First-principles data

At the PET-MAD-S 1.6 (machine-learned potential) level, sodium yttrium fluoride [R-3m, rhombohedral] shows a heat of formation of -4.0 eV per atom. In experiments on NaYF4 (alloy, P-6), the formation enthalpy is -2311 kJ/mol (298 K, oxide melt solution calorimetry).
At the DFT (PBE) level, CdZnSeTe [P3m1] (-4.5% uniaxial strain along [1-100]) shows an average volume per atom of 29 Å³ per atom.
At the DFT (PBEsol) level, cubic perovskite CsCdF3 [Pm-3m] (-2.4% biaxial strain in the (001) plane, other dimensions held) (remark: doubtful) shows a harmonic average of the effective mass of holes over crystal directions of 0.895 m_e.
At the HSEsol level, LaPbAlTiO6 [F-43m] (+3% uniaxial strain along [001], other dimensions held) shows a calculated energy gap of 3.7 eV.
According to DFT (PBE), CuMnSb [I-4m2, tetragonal] (+1% [110] uniaxial strain) has a N(E) within ~0.4 eV of EF of 0.375 states/eV per atom, a maximum local spin moment of 3.943 Bohr magnetons, a strain energy of 0.215 meV per atom and an axial stress under uniaxial loading (tensile positive) of 0.474 GPa. Experiment gives unstrained CuMnSb (cubic half-Heusler, F-43m) an ordered moment of 3.9 μB (for Mn).
According to PET-MAD-S 1.6 (machine-learned potential), Ba3SrNb2O9 [P-3m1, trigonal] has an average volume per atom of 16 Å³ per atom. In the lab, Ba3SrNb2O9 (P63/mmc) shows a volume of 16.33 Å³/atom (diffraction).
According to DFT-LDA, Ba2SnSi2O8 [P4bm, tetragonal] has a calculated energy gap of 3.0 eV.
At the DFT-LDA level, Cd3Zn3STe5 [Cm, monoclinic] (-1.5% biaxial strain parallel to (001), zero out-of-plane strain) shows a harmonic average of the effective mass of holes over crystal directions of 0.202 m_e, a strain energy of 5.055 meV per atom and a mean biaxial stress (tension positive) of -1.948 GPa.
At the DFT (PBEsol) level, B2 CuZr ((111)-plane biaxial strain: -1%) (remark: doubtful: the average over energy may be far from the value at the Fermi level itself, and can even change the other way) shows a N(E) within ~0.2 eV of EF of 1.351 states/eV per atom.
At the rVV10 level, Sn2AsBr [Amm2] (at 0.5 GPa) shows an average volume per atom of 29 Å³ per atom.
At the GFN1-xTB (tight binding) level, Chevrel phase Mo6InS8 shows a N(E) within ~0.4 eV of EF of 0.729 states/eV per atom.
According to PET-OMAD-S (machine-learned potential), a sheet of yttrium chloride (+1.5% equibiaxial in-plane strain) has a min. optical phonon freq. at Γ (imag. as negative) of 46.67 cm^-1.
At the rSCAN level, ordered Hf0.5Zr0.5SiO4 [I-4m2, tetragonal] shows a calculated energy gap of 5.4 eV.
According to DFT (PBEsol), ordered InGa0.5Al0.5O3 [P-6m2, hexagonal] (+2.4% [0001] uniaxial strain, lateral dimensions fixed) has a CBM effective mass of 0.22 m_e.
At the PET-OMAD-S+D3(BJ) (machine-learned potential) level, ordered GaTe0.25Se0.25S0.5 [P3m1, trigonal] shows a heat of formation of -0.5 eV per atom.
At the rSCAN level, lanthanum scandate [P3m1, trigonal] shows a calculated smallest valence-to-conduction band gap at the same k-point of 4.051 eV. Measurements on LaScO3 (Pnma) find a band gap of 6.0 eV (onset of optical conductivity).
At the PET-OMAD-S (machine-learned potential) level, HfSnO4 [Cmmm] (+3% biaxial strain in the (001) plane) shows an average volume per atom of 13 Å³ per atom.
At the DFT (PBEsol) level, Zn2ScAl3O8 [R-3m, rhombohedral] ((0001)-plane biaxial strain: -0.8%) shows an a-axis length of 5.736 angstrom, a cell length c of 14.68 angstrom, a volumetric mass density of 4.581 g/cm3, a mean nearest-neighbour distance of 1.936 angstrom, a shortest Sc–neighbor distance in the first coordination shell of 2.063 angstrom and a maximum distance from Sc to its first-shell neighbors of 2.063 angstrom.
According to DFT (PBEsol), InWO3 [Pm-3m] (+0.75% uniaxial strain along [001]) has a min. optical phonon freq. at Γ (imag. as negative) of 96.87 cm^-1.
At the DFT (PBEsol) level, TiInN2 [C2/m] shows a N(E) within ~0.2 eV of EF of 0.414 states/eV per atom.
At the DFT (PBE) level, PtNi5 [Pmmm] shows an average volume per atom of 12 Å³ per atom.
According to DFT (PBEsol), ZrTaN2 [P-6] has a volumetric mass density of 10.46 g/cm3, a mean nearest-neighbour distance of 2.155 angstrom, an a-axis length of 5.276 angstrom, a cell length c of 5.929 angstrom and a Ta-site bond length averaged over the 6 nearest neighbours of 2.167 angstrom.
According to HSE06 hybrid DFT, Hg3SeTe2 [Imm2] (on the lattice of Cd3SeTe2) has a calculated energy gap of 0.0 eV.
According to DFT-LDA, NbW [Cmmm, orthorhombic] has a bulk modulus of 270 GPa.